Computed values

[PBEsol] (11-20)-oriented iron palladium surface [R-3m, rhombohedral], slab thickness = 5.4 Å: net magnetic moment = 1.7 μB per atom
[PBEsol] Cu2SiO4 [I41/amd, tetragonal]: net magnetic moment = 0.3 μB per atom
[PBE] hexagonal BaVSe3 [P63/mmc, hexagonal]: net magnetic moment = 0.2 μB per atom
[LDA] BiVN2F2 [Cmmm], (010) surface, 3.8 Å film: net magnetic moment = 0.1 μB per atom
[PBE] (100)-oriented RuCoSi2 surface [P21, monoclinic], slab thickness = 13.7 Å: net magnetic moment = 0.1 μB per atom
[PBEsol] (110)-oriented MnNiZn2 surface [P4/mmm, tetragonal], slab thickness = 7.4 Å: net magnetic moment = 0.7 μB per atom
[PBEsol] CdI2-type ferrous bromide: net magnetic moment = 1.3 μB per atom [experiment: saturation moment per atom 1.416 μB (in a saturating field, 4.2 K, magnetization above the metamagnetic transition at 3.15 T)]
[LDA] Fe2PtPd [Pmmm, orthorhombic]: net magnetic moment = 1.6 μB per atom